Calculated properties

Formula & Symmetry & System & experiment & Method & Theoretical bandgap [eV] \\
\hline
antifluorite rubidium sulfide & Fm3̄m, no. 225 & external pressure of 8 GPa & - & GW (G₀W₀@PBE) & 4.08 \\
cubic NaAg₃Cl₄ & Pm3̄m, no. 221 & - & - & DFT-PBEsol & 0.90 \\
trigonal CdMg₂N₂ & P3̄m1, no. 164 & - & - & DFT-PBE & 0.40 \\
B1 sodium hydride & - & external pressure of 12 GPa & - & DFT-PBE & 4.29 \\
rock-salt rubidium fluoride & - & external pressure of 3 GPa & RbF (Fm-3m) at ambient pressure: optical gap = 9.5 eV (lowest absorption peak) & GW (G₀W₀@PBE) & 9.30 \\
macedonite (lead titanate) & - & biaxial ε_∥ = -2.4%, (001) plane & - & hybrid DFT (HSE06) & 3.02 \\
antifluorite sodium telluride & - & uniaxial strain ∥ [001]: -3%, transverse dimensions constant & - & HSE06@PBE & 2.87 \\
tetragonal ordered AlP₀.₅As₀.₅ & P4̄m2, no. 115 & - & - & WC & 1.11 \\
cubic lithium sulfide & - & external pressure of 10 GPa & - & GW (G₀W₀@PBE) & 4.80 \\
rock-salt sodium fluoride & - & +1% equibiaxial strain in (001), other strain components zero & unstrained NaF (Fm-3m): band gap = 11.5 eV (approximate) & HSE06@PBE & 8.32 \\
tetragonal diplatinum silicide & - & external pressure of 2.5 GPa & - & DFT-PBEsol & 0.00 \\
cubic rubidium hexachloroplumbate (Rb₂PbCl₆) & Fm3̄m, no. 225 & - & - & hybrid DFT (HSE06) & 2.40 \\
tetragonal potassium tetrabromopalladate(II) (K₂PdBr₄) & P4/mmm, no. 123 & - & optical gap = 1.82 eV (single crystal, 8 K, optical absorption) & PBEsol0 & 3.15 \\
tetragonal sodium beryllate (Na₂BeO₂) & I4/mmm, no. 139 & - & - & DFT-PBEsol & 2.38 \\
CuAu-ordered Ga₀.₅Al₀.₅N & - & - & - & GW (G₀W₀@PBE) & 4.32 \\
hexagonal lithium arsenide (Li₃As) & P6₃/mmc, no. 194 & - & - & DFT (r2SCAN) & 1.01 \\
tetragonal ordered In₀.₅Al₀.₅P & P4̄m2, no. 115 & in the GaAlP₂ lattice & In0.5Al0.5P (zincblende random alloy, F-43m): smallest direct gap = 2.6 eV (film, low-temperature optical absorption) & GW (G₀W₀@PBE) & 2.06 \\
cubic cesium strontium chloride (CsSrCl₃) & Pm3̄m, no. 221 & in the CsCdCl₃ lattice & - & HSE06@PBE & 7.03 \\
cubic lead sulfide (PbS) & Fm3̄m, no. 225 & in the PbSe lattice & unstrained PbS (Fm-3m): band gap = 0.4 eV (bulk) & GW (G₀W₀@PBE) & 0.97 \\
zinc-blende beryllium sulfide & F4̄3m, no. 216 & - & band gap = 5.5 eV & GW (G₀W₀@PBE) & 4.44 \\
rhombohedral zinc silicon nitride (ZnSiN₂) & R3m, no. 160 & biaxial ε_∥ = -1.5%, (0001) plane & - & DFT (r2SCAN) & 1.23 \\
gallium antimonide (GaSb) & - & biaxial ε_∥ = +1%, (001) plane & unstrained GaSb (sphalerite, F-43m): band gap = 0.7 eV & DFT (r2SCAN) & 0.22 \\
rhombohedral RbLaO₂ & R3̄m, no. 166 & in the KLaO₂ lattice & - & DFT-PBEsol & 3.20 \\
trigonal AlRh & P3m1, no. 156 & - & - & DFT-PBE & 0.00 \\
tetragonal GaAl₂N₃ & I4̄m2, no. 119 & - & GaAl2N3 (alloy, P63mc): band gap = 4.87 eV (film, optical transmittance and reflectance) & DFT (r2SCAN) & 3.79 \\
TaTi3C4 & Pm-3m & - & - & DFT-PBEsol & 0.00 \\
tetragonal B₂NAs & P4̄m2, no. 115 & biaxial ε_∥ = +1%, (100) plane & - & GFN1-xTB (tight binding) & 1.97 \\
rhombohedral LaOF & R-3m & - & - & MS2 & 4.55 \\
tetragonal BAl₂P₃ & I4̄m2, no. 119 & - & - & DFT-PBE & 0.89 \\
3C-SiC & F-43m & +2% biaxial strain in the (110) plane & unstrained SiC (3C, F-43m): band gap = 2.2 eV (bulk) & HSE06@PBE & 2.10 \\
rhombohedral AlBAs₂ & R3m, no. 160 & biaxial ε_∥ = -1.5%, (0001) plane & - & DFT (r2SCAN) & 0.48 \\
trigonal ordered ZnS₀.₅Te₀.₅ & P3m1, no. 156 & biaxial ε_∥ = -2%, (0001) plane & unstrained ZnS0.5Te0.5 (alloy): band gap = 2.36 eV & DFT-PBE & 0.22 \\